First-principles data

Formula, Space group, System, Theory, Average volume per atom [A^3/atom], experiment
rock-salt scandium monosulfide, -, -, PBEsol, 17.0, volume 17.23 Å³/atom (diffraction)
B2 cobalt aluminide, "Pm-3m, #221", -2% [001] uniaxial strain, EAM (force field), 10.8, -
TiNbCN, "P4/mmm, #123", -, PBE, 10.6, -
cubic aluminum phosphide, -, -, GFN1-xTB (tight binding), 21.5, -
RuAl2, "P4/mmm, #123", -, PET-OMAD-S (machine-learned potential), 16.5, -
InGa2AlAs4, "P-42m, #111", -, PET-OMAD-S (machine-learned potential), 24.1, -
silver sulfide, "Pn-3m, #224", -, optB88-vdW, 26.5, Ag2S (P21/c): volume 18.90 Å³/atom (diffraction)
NiAs-type PtPb, -, -, PBEsol, 21.9, volume 21.49 Å³/atom (diffraction)
V3Cr, "Fm-3m, #225", -, LDA, 12.1, -
BaMg2, P63/mmc, -, PBEsol, 32.4, "volume 34.04 Å³/atom (293 K, diffraction)"
2H-SiC, P63mc, -, r²SCAN+D4, 10.3, volume 10.34 Å³/atom (diffraction)
TiAl2, "P-3m1, #164", -, EAM (force field), 17.3, TiAl2 (Cmmm): volume 16.09 Å³/atom (diffraction)
SrMg2Sb2, P-3m1, -, PET-OMAD-S (machine-learned potential), 29.5, volume 29.96 Å³/atom (diffraction)
TiPdSi, F-43m, -, rev-vdW-DF2, 16.8, -
ScAlN2, "P3m1, #156", -, LDA, 11.9, -
cesium calcium hydride, "Pm-3m, #221", -, PBE+D3(BJ), 19.2, -
ScInN2, "R3m, #160", -, PET-MAD-S 1.6 (machine-learned potential), 15.1, -
Hf3SnO8, "Immm, #71", -, PET-OMAD-S (machine-learned potential), 12.3, -
cesium auride, "Pm-3m, #221", -1.2% (110) biaxial strain, RPBE+D3, 45.6, unstrained CsAu (Pm-3m): volume 38.71 Å³/atom (diffraction)
AlB2N2P, "P3m1, #156", +0.75% (0001) biaxial strain, r²SCAN, 9.7, -
delta-titanium hydride, -, pressure: 2 GPa, PBEsol, 6.9, TiH2 (Fm-3m) at ambient pressure: volume 7.42 Å³/atom (diffraction)
Li4Zn4PN3, P-43m, -, PET-OMAD-S (machine-learned potential), 10.9, -
rock-salt RbI, Fm-3m, -, PBE+D3, 50.8, volume 49.47 Å³/atom (diffraction)
Ge3Si, "P-4m2, #115", +4.5% [001] uniaxial strain, GFN1-xTB (tight binding), 24.1, -